DFT results

antimony pentachloride (SbCl5) (space group P63/mmc, #194) (scheme: MBD-FI, parts: molecules) was studied in PBE+MBD-FI, where its volume from PBE with the MBD-FI many-body dispersion correction equals 34.12 A^3/atom and its lattice energy calculated with PBE and the MBD-FI dispersion correction equals 41.7 kJ mol⁻¹. Measurements on SbCl5 (P63/mmc) find a volume of 31.50 Å³/atom (diffraction).
Within r²SCAN, CsTi4Sb12 (space group Im-3, #204) is found to have a formation energy per atom of -0.20 eV per atom.
ordered BeTe0.75Se0.25 (space group P-4m2, #115) was studied in r²SCAN, where its crystal density equals 4.87 g/cm^3, its E_hull (compound itself excluded from the hull) equals 28 meV per atom and its E_coh per atom equals 3.62 eV per atom.
B33 TiNi (space group Cmcm) was studied in PBE, where its atomic volume equals 13.8 A^3/atom. Experimentally, TiNi (P21/m) has a volume of 13.70 Å³/atom (diffraction).
Within r2SCAN+rVV10, Tl2Cd3Se4 (space group Pmc21) is found to have a formation energy per atom of -0.58 eV per atom.
Within r²SCAN, (NH4)2B4O7·H2O (space group C2, #5) is found to have a calculated minimum direct band gap of 4.24 eV.
Within r²SCAN, ScMnBi2 (space group Pnnm, #58) is found to have a crystal density of 8.14 g/cm^3, an E_hull (compound itself excluded from the hull) of 54 meV per atom, an E_coh per atom of 3.35 eV per atom and a D(EF) of 0.29 per eV per atom.
Within LDA, V2Pt3 (space group I4/mmm, #139) is found to have a formation energy per atom of -0.57 eV per atom.
Ni7Ti2O11 (space group C2/m, #12) was studied in r2SCAN+U, where its atomic volume equals 9.9 A^3/atom.
Ag2TcI2Cl4 (space group I4/mmm, #139) was studied in r2SCAN+rVV10, where its net spin moment equals 0.34 μB/atom.
Within HSEsol, half-Heusler lithium zinc phosphide is found to have an atomic volume of 15.3 A^3/atom. In the lab, it shows a volume of 16.08 Å³/atom (diffraction).
SnP2Se6 (space group C2, #5) was studied in G₀W₀@r2SCAN, where its minimum direct gap from r²SCAN-based G₀W₀ equals 1.70 eV and its Eg,dir − Eg (G0W0 on r2SCAN) equals 0.26 eV.
Within r²SCAN, ThTc2O6 (space group R32, #155) is found to have a maximum local magnetic moment of 1.39 μ_B, a Js of 0.00 T and an energy gain of the FM state over the most stable alternative spin configuration of -347 meV per magnetic atom.
Sr2VTcO6 (space group I4/m) was studied in r2SCAN+U, where its formation energy per atom equals -2.73 eV per atom.
Within r2SCANh, barium indium niobate (Ba2InNbO6) (space group Fm-3m, #225) is found to have a calculated band gap of 4.94 eV.
Within r²SCAN, PrGaAl (space group P-6m2, #187) is found to have a Pr d partial DOS at EF of 0.83 per eV per Pr atom.
NaSbBr6 (space group R-3) was studied in AFQMC on cohesion (against r2SCAN), where its AFQMC correction to E_coh equals 0.08 eV per atom.
Cs2Ta4O11 (space group P3m1, #156) was studied in r²SCAN, where its net spin moment equals 0.00 μB/atom.
Within r²SCAN, Tl2CuBeF6 (space group C2/c) is found to have an atomic volume of 15.7 A^3/atom.
CdPO3F (space group R-3, #148) was studied in r2SCAN+rVV10, where its formation energy per atom equals -2.24 eV per atom.
CeCu3Cr4O12 (space group Im-3) was studied in r2SCAN+U, where its formation energy per atom equals -2.04 eV per atom.
Within r²SCAN, LaInO3 (space group Cmcm) is found to have a crystal density of 7.26 g/cm^3, an E_hull (compound itself excluded from the hull) of 70 meV per atom and an E_coh per atom of 5.70 eV per atom.
Fe7NiRh (space group R3) was studied in r²SCAN, where its formation energy per atom equals -0.07 eV per atom.
Within r²SCAN, ThMnH8 (space group Amm2, #38) is found to have a net spin moment of 0.09 μB/atom.
RbCoO2 (space group P212121) was studied in r2SCAN+U, where its atomic volume equals 16.3 A^3/atom.
KMn2As2 (space group I4/mmm) was studied in r²SCAN, where its maximum local magnetic moment equals 3.78 μ_B, its Js equals 0.00 T, its absolute spin polarisation at the Fermi level equals 0.0 % and its energy gain of the FM state over the most stable alternative spin configuration equals -242 meV per magnetic atom.
Within r²SCAN, LiEuTi2O6 (space group R3, #146) is found to have a net spin moment of 0.60 μB/atom.
Ca2RhNbO6 (space group P21/c) was studied in r²SCAN, where its calculated band gap equals 1.37 eV.
Within r2SCAN+rVV10, beta-sodium ferrite is found to have a largest altermagnetic splitting between spin-up and spin-down bands of 0.16 eV, an average altermagnetic (AM) splitting of opposite-spin bands of 0.020 eV and an energy gain of the most stable altermagnetic configuration over the lowest non-altermagnetic one of 89.4 meV per magnetic atom.
Within r²SCAN, NaPtAs (space group I41md, #109) is found to have a formation energy per atom of -0.53 eV per atom.
Fe2GaGe (space group I4/mmm, #139) was studied in r²SCAN, where its crystal density equals 7.79 g/cm^3, its E_hull (compound itself excluded from the hull) equals 221 meV per atom, its E_coh per atom equals 3.88 eV per atom and its D(EF) equals 0.63 per eV per atom.
Within PBE, elpasolite K2LiGaF6 is found to have an atomic volume of 13.3 A^3/atom.